DFT results

Formula	Space group	System	Theory	Remark	Result	measured
LaOs$_2$Si$_2$(100) surface	#139	4.2 Å thick film	r²SCAN	-	work function φ 4.08 eV	-
rock salt ScC(001) surface	#225	9.3 Å thick film	r²SCAN	-	work function φ 4.19 eV	-
Sc$_2$In$_2$AlN$_5$(100) surface	#12	13.7 Å thick film	PBEsol	-	surface formation energy 2.63 J/m^2	-
Mn$_2$Co$_4$TlGa	#166	-	PBE	doubtful	density of electronic states g(E) within roughly 0.4 eV on either side of the Fermi level 0.766 states/eV per atom; spin polarization ratio near the Fermi energy 30.32 %	-
wurtzite CdTe	-	-	r²SCAN	-	formation enthalpy -0.56 eV per atom	CdTe (zincblende, F-43m): formation enthalpy -22.1 kcal/mol
1T-HfSe$_2$	#164	sheet, 1L nanosheet	optB88-vdW	-	directionally averaged hole effective mass (harmonic mean) 0.185 m_0	-
In5PAs2Sb2	R3m	-	PBE	-	C44 20.08 GPa; Poisson's ratio ν$_H$ in the Hill approximation 0.336; empirical Vickers hardness estimate 2.456 GPa; polycrystalline longitudinal sound velocity 3.542 km/s; polycrystalline transverse sound velocity 1.762 km/s; Debye temperature from elastic wave velocities 186.1 K	-
Al$_2$CTe(11$\bar{2}$0) surface	#160	7.3 Å thick film	MACE-MPA-0+D3(BJ) (machine-learned potential)	-	surface formation energy 0.69 J/m^2	-
Ga$_4$GeS$_8$(110) surface	#12	7.0 Å thick film	PBEsol	doubtful: the cells may differ in a second way, such as a distortion that only some of them made, so their differences needn't come from the stated change	valence band maximum below the vacuum level 6.44 eV	-
NiAl(10$\bar{1}$0) surface	#166	3.9 Å thick film	PBE	-	surface formation energy 1.57 J/m^2	-
WMo$_2$Si$_6$	#21	-	LDA	doubtful: it includes the strain energy of another functional's geometry	formation enthalpy -0.50 eV per atom	-
Mo3ReS8	Pmm2	-	LDA	doubtful: it includes the strain energy of another functional's geometry	formation enthalpy -0.95 eV per atom	-
TaZrCu(100) surface	#107	5.8 Å thick film	r²SCAN+SOC	doubtful: it includes the strain energy of another functional's geometry	surface formation energy 2.21 J/m^2	-
RuRhAl$_2$(110) surface	#123	8.4 Å thick film	PBEsol	-	surface formation energy 2.46 J/m^2	-
hexagonal HfB$_2$	-	-	PBEsol	-	cell length a 3.130 Å; lattice constant c 3.456 Å; crystal density 11.33 g/cm³; mean NN distance 2.038 Å; avg. distance from Hf to its 12 NNs 2.500 Å	a = 3.14, c = 3.48 Å (powder), density 11.19 g/cm³ (hexagonal, theoretical density)
GaAl$_4$P$_4$As	#8	-	HSE06@PBE	-	computed energy band gap 2.17 eV	-
W$_2$Mo$_2$S$_5$Se$_3$	#156	neutral molybdenum vacancy (site 1 of 2), 36-atom host supercell	r²SCAN+D3(BJ)	doubtful: the moment doesn't fit the electron count, so bands are partly filled on this k-mesh	net μ$_{spin}$ per cell 1.353 μ_B; largest atomic spin magnetic moment 0.148 μ_B	-
SnSSe	#156	phosphorus atom occupying a sulfur lattice site (site 1 of 2), substitution level 1/8	PBE+D3(BJ)	-	substitution energy E$_{sub}$ 1.88 eV	-
Hf2As2BrI	Pmm2	sheet, 2 layers	PBE+D3(BJ)	-	density of electronic states g(E) within roughly 0.2 eV on either side of the Fermi level 0.092 states/eV per atom	-
vacancy-ordered double perovskite Rb$_2$TeCl$_6$(111) surface	-	18.3 Å thick film	r²SCAN	-	valence band maximum below the vacuum level 6.39 eV	-
Mg$_3$S$_2$Se	#157	-	PBEsol	-	atomic volume 23.7 Å³/atom	-
SrLaSn$_8$	#38	-	MACE-MPA-0 (machine-learned potential)	-	Hill-averaged shear modulus G$_H$ 17.86 GPa; E$_{Hill}$ 47.04 GPa; frequency of the highest optical mode at Γ in the computed cell 140.3 cm-1; energy relative to the composition-weighted average of SrSn$_4$ and LaSn$_4$ in their Cmcm forms -0.521 meV/atom; Poisson's ratio ν$_H$ in the Hill approximation 0.317; polycrystalline longitudinal sound velocity 3.124 km/s	-
ZrSiS	P4/nmm	(100) surface, 5.3 Å film	HSE06	-	work function φ 4.26 eV	-
Sn$_3$Ge$_3$Se$_2$STe$_3$	#8	-	LDA	-	atomic volume 25.8 Å³/atom	-